Formula, Symmetry, Case, Functional, Remark, Result, experiment
cubic SrPb₃S₄, "Pm-3m, cubic", -, r2SCAN+rVV10, -, "calculated smallest direct band-gap energy Eg,dir 0.69 eV", -
LiBaYTe3, Cmcm, -, HSE06, -, "calculated smallest direct band-gap energy Eg,dir 1.78 eV; calculated E_gap with SO coupling 1.29 eV", -
orthorhombic La₂CuInSe₅, "Pnma, orthorhombic", -, HSE06, -, "calculated smallest direct band-gap energy Eg,dir 1.43 eV; calculated E_gap with SO coupling 1.35 eV; mass density 6.43 g/cm3; energy relative to competing phases 15 meV atom⁻¹", -
orthorhombic antiperovskite Ca₃GeO, "Pnma, orthorhombic", -, HSE06, -, "calculated smallest direct band-gap energy Eg,dir 0.68 eV; calculated E_gap with SO coupling 0.63 eV", "Ca3GeO (Imma): band gap 0.8 eV (powder, diffuse reflectance), optical gap 0.8 eV (from a Tauc plot for a direct gap, at room temperature, by diffuse reflectance, on a pressed powder)"
monoclinic SnIrSe, "P2₁/c, monoclinic", -, HSE06, -, "calculated smallest direct band-gap energy Eg,dir 1.36 eV", -
tetradymite-type Bi₂Te₂Se, -, -, HSE06, -, "calculated smallest direct band-gap energy Eg,dir 0.57 eV", "band gap 0.29 eV (maximum of Bi2Te3-Bi2Se3 alloy series, near this composition)"
monoclinic KNa₃Ga₄Se₆, "C2/m, monoclinic", -, HSE06, -, "calculated smallest direct band-gap energy Eg,dir 2.13 eV; calculated E_gap with SO coupling 2.11 eV", -
tetragonal Sr₂AlSbO₆, "I4/m, tetragonal", -, HSE06, -, "calculated smallest direct band-gap energy Eg,dir 4.16 eV; calculated E_gap with SO coupling 4.16 eV", -
rhombohedral Al₆Ge₅, "R-3c, rhombohedral", -, HSE06, -, "calculated smallest direct band-gap energy Eg,dir 1.12 eV; calculated E_gap with SO coupling 0.78 eV", -
Bi2O2(TeO3), Aem2, -, HSE06, -, "calculated smallest direct band-gap energy Eg,dir 3.61 eV; mass density 7.63 g/cm3; energy relative to competing phases -44 meV atom⁻¹", "band gap 3.21 eV, density 7.78 g/cm³ (smirnite, specific gravity)"
monoclinic SrW₂O₆, "C2/m, monoclinic", -, r2SCAN+U, -, "calculated smallest direct band-gap energy Eg,dir 2.01 eV", -
tetragonal LiAlSiO₄, "I-4, tetragonal", no spin, r²SCAN, -, "calculated smallest direct band-gap energy Eg,dir 6.32 eV", -
CsErCdTe3, Cmcm, -, HSE06, 4f levels left out, "calculated smallest direct band-gap energy Eg,dir 2.30 eV; calculated E_gap with SO coupling 2.01 eV", -
zincblende MgSe, "F-43m, cubic", -, HSE06, -, "calculated smallest direct band-gap energy Eg,dir 3.67 eV; calculated E_gap with SO coupling 3.53 eV", "band gap 4.05 eV (zinc blende, 300 K)"
triclinic Bi₄O₇, "P-1, triclinic", -, HSE06+D3, -, "calculated smallest direct band-gap energy Eg,dir 2.46 eV; calculated E_gap with SO coupling 2.31 eV; mass density 9.53 g/cm3; energy relative to competing phases -10 meV atom⁻¹", "band gap 1.82 eV (powder, UV-vis diffuse reflectance), band gap 1.89 eV (optical gap quoted from earlier work)"
tetragonal Li₃W₂N₅, "I4₁, tetragonal", -, r²SCAN, -, "calculated smallest direct band-gap energy Eg,dir 2.38 eV", -
tetragonal Ga₂SiS, "I-42d, tetragonal", -, HSE06, -, "calculated smallest direct band-gap energy Eg,dir 2.30 eV", -
tetragonal CuHg₂BSe₄, "I-4, tetragonal", -, HSE06, -, "calculated smallest direct band-gap energy Eg,dir 0.71 eV; calculated E_gap with SO coupling 0.62 eV", -
tetragonal In₂TeS₂, "I4₁md, tetragonal", -, HSE06, -, "calculated smallest direct band-gap energy Eg,dir 2.50 eV; calculated E_gap with SO coupling 2.37 eV", -
petedunnite (CaZnSi₂O₆), -, -, HSE06, -, "calculated smallest direct band-gap energy Eg,dir 6.33 eV; mass density 3.81 g/cm3; energy relative to competing phases 33 meV atom⁻¹", -
pyrite-type CdSe₂, -, -, HSE06, -, "calculated smallest direct band-gap energy Eg,dir 1.72 eV", -
triclinic Pb₂Te₅, "P1, triclinic", -, HSE06, -, "calculated smallest direct band-gap energy Eg,dir 0.45 eV", -
tetragonal CuMg₂AlSe₄, "I-4, tetragonal", -, HSE06, -, "calculated smallest direct band-gap energy Eg,dir 2.75 eV; calculated E_gap with SO coupling 2.67 eV", -
Cu2GeSe2S, Cc, -, HSE06, -, "calculated smallest direct band-gap energy Eg,dir 0.72 eV; calculated E_gap with SO coupling 0.70 eV", -
orthorhombic LiYSiO₄, "Pnma, orthorhombic", -, HSE06, -, "calculated smallest direct band-gap energy Eg,dir 6.67 eV; calculated E_gap with SO coupling 6.63 eV", -
monoclinic Ag₂Ti₆O₁₃, "C2/m, monoclinic", no spin, r²SCAN, -, "calculated smallest direct band-gap energy Eg,dir 2.36 eV", -
orthorhombic BiMg₂O₂(AsO₄), "Cmcm, orthorhombic", -, HSE06, -, "calculated smallest direct band-gap energy Eg,dir 4.86 eV", -
NaSrMnH6, F-43m, -, HSE06, -, "calculated smallest direct band-gap energy Eg,dir 2.75 eV", -
rhombohedral ZnHfF₆, "R-3, rhombohedral", -, r²SCAN, -, "calculated smallest direct band-gap energy Eg,dir 7.43 eV", -
orthorhombic CuIn₃Sb₂Te₂, "Fmm2, orthorhombic", -, HSE06+D3, -, "calculated smallest direct band-gap energy Eg,dir 0.72 eV; calculated E_gap with SO coupling 0.47 eV; mass density 6.01 g/cm3; energy relative to competing phases 38 meV atom⁻¹", -
monoclinic RbNbSBr₄, "C2, monoclinic", -, HSE06+D3, -, "calculated smallest direct band-gap energy Eg,dir 2.73 eV; calculated E_gap with SO coupling 2.52 eV; mass density 4.23 g/cm3; energy relative to competing phases 63 meV atom⁻¹", -
monoclinic Ag₂HgSnSe₂S₂, "C2, monoclinic", -, HSE06, -, "calculated smallest direct band-gap energy Eg,dir 0.75 eV", -